Calculated properties

## NiAl2 (Fm-3m)
EAM (force field) results
V/N: 14.9 Å³/atom

## KAuICl (R3m)
WC results
V/N: 45.3 Å³/atom

## FeB-type hafnium monosilicide
HSE results
V/N: 17.0 Å³/atom
lab value: volume 16.97 Å³/atom (diffraction)

## Ni5GeSn (P4/mmm)
AM05 results
V/N: 12.8 Å³/atom

## Cu3N (Pm-3m)
rev-vdW-DF2 results
V/N: 14.1 Å³/atom
lab value: volume 13.87 Å³/atom (diffraction)

## AlWNbTi (I-4m2)
mBEEF results
V/N: 16.1 Å³/atom

## Bi2Ag2RbCs3 (Pm)
LC-ωPBE results
V/N: 42.4 Å³/atom

## MgBa2S3 (P-3m1)
mBEEF results
V/N: 27.5 Å³/atom

## VGeAs (I4mm)
PET-OMat-S (machine-learned potential) results
V/N: 15.0 Å³/atom

## Si3Se4 (C2/m)
GGA-PBEsol results
V/N: 20.4 Å³/atom

## Ru (ruthenium)
rev-vdW-DF2 results
V/N: 13.8 Å³/atom
lab value: volume 13.57 Å³/atom (diffraction)

## RhNaO2 (R3m)
Hartree-Fock results
V/N: 11.2 Å³/atom
lab value: RhNaO2 (R-3m): volume 10.75 Å³/atom (diffraction)

## YLi2RbCl6 (R-3), under 4 GPa pressure
r²SCAN+D3(BJ)-ATM results
V/N: 24.4 Å³/atom

## SnSi6C (Pm)
HSE results
V/N: 18.5 Å³/atom

## AuTi3N (Pm-3m), +3% biaxial strain parallel to (001)
PET-OMat-S (machine-learned potential) results
V/N: 14.7 Å³/atom

## Ti3Ni2Ga (P4/mmm)
MS-B86bl results
V/N: 14.2 Å³/atom